Computed values

compound; symmetry; system; theory; remark; volume [Å³ per atom]; experiment
Sn3Ge2S10; P-3m1; -1.6% biaxial strain in the (0001) plane; rVV10; -; 21.9; -
monoclinic YAcRb2Te4; P2/m; -; SevenNet-l3i5 (machine-learned potential); -; 41.6; -
tetragonal In4AsPSb2; I-4; under uniaxial strain of +1% in the [001] direction; MACE-MPA-0+D3(BJ) (machine-learned potential); -; 30.6; -
beta-ZrSi; Cmcm; -; PET-MAD-S 1.6 (machine-learned potential); -; 17.7; volume 17.49 Å³/atom (diffraction)
trigonal IrLiS2; P-3m1; -; DFT-PBEsol; -; 15.6; -
tetragonal GaInAg2Te4; I-4; pressure: 8 GPa; PBEsol+D3(BJ); -; 26.9; -
stannite CdCu2GeS4; -; -; DFT (LDA); -; 18.9; CdCu2GeS4 (Pmn21): volume 19.85 Å³/atom (diffraction)
alpha-KHF2; I4/mcm; -; DFT-PBEsol; -; 13.3; volume 13.68 Å³/atom (diffraction)
hexagonal Y2RbCsSe4; P-6m2; -; DFT (r2SCAN); -; 31.6; -
orthorhombic VTi2Si3; Amm2; (100) biaxial strain, ε = -1.6%; DFT (r2SCAN); -; 13.6; -
AuBiF4; I41/amd; -; HSE12s; -; 15.6; -
tetragonal HgCdMg2Se4; I-4; -; DFT-PBEsol; -; 27.3; -
hexagonal GaPdV; P-62m; -; DFT-PBEsol; -; 14.0; -
Ga7As5Sb2; I-4m2; -; DFT-PBEsol; -; 24.3; -
orthorhombic NiYB2; Amm2; pressure: 4 GPa; hybrid DFT (HSE06); -; 13.2; -
orthorhombic Cu2Pd3Ge; Cmmm; -; hybrid DFT (HSE06); -; 13.8; -
tetragonal AlAuTa2; P4/mmm; -; rVV10; -; 17.5; -
cubic RuMn4Ta; F-43m; (111) biaxial strain, ε = -1%; HISS; -; 11.9; -
rhombohedral TiAg3F7; R3m; under uniaxial strain of +2% in the [11-20] direction; r2SCAN+rVV10; -; 13.0; -
Ti2Zn2InGa; P-6m2; -; DFT (r2SCAN); -; 16.3; -
orthorhombic NbInTlKTe4; I222; -; DFT-PBEsol; -; 34.5; -
tetragonal LaOBr; P4/nmm; -; hybrid DFT (HSE06); doubtful: it relaxed to a cell whose proportions differ from the given one's by over 8%; 23.6; volume 21.31 Å³/atom (diffraction)
cubic Al2ScLa; Fm-3m; -; TPSS; -; 22.9; -
hexagonal GaAgZr; P63/mmc; -; PET-OMat-S (machine-learned potential); -; 18.6; -
tetragonal In2ZnTi3; P4/mmm; -; DFT-PBEsol; -; 17.2; -
In2Au3As5; R3m; -; hybrid DFT (HSE06); -; 25.8; -
berndtite (SnS2); P-3m1; under uniaxial strain of +1.6% in the [11-20] direction; vdW-DF2; -; 26.1; -
trigonal ZrGe2O6; P-31m; -; DFT (LDA); -; 10.2; -
orthorhombic Cu3Ag; Pmmm; -; DFT-PBEsol; -; 12.7; -
triclinic CdAg2GeS2TeSe; P1; -; PET-MAD-S 1.6 (machine-learned potential); -; 25.7; -
monoclinic ZnCaP; C2/m; -; DFT (r2SCAN); -; 21.1; -
Ge5SSe3Te; I4mm; -; r2SCAN+SOC; -; 23.4; -